Benchmark for PuOI (P4/nmm)

Density. Measurements give 8.47 g/cm³ (tetragonal) and 8.46 g/cm³ (tetragonal, PbFCl type). Calculations give 8.965 g/cm³ with DFT (PBEsol), 8.64 g/cm³ with r2SCAN+rVV10, 8.922 g/cm³ with rev-vdW-DF2 and 8.593 g/cm³ with rVV10.

Lattice constant a. In the lab it is 4.042 Å (diffraction). Calculations give 4.041 Å with rVV10 and 3.98 Å with rev-vdW-DF2.

Lattice constant c. Experiment gives 9.15 Å (PbFCl type) and 9.151 Å (PbFCl type). Calculations give 9.091 Å with rev-vdW-DF2 and 9.158 Å with rVV10.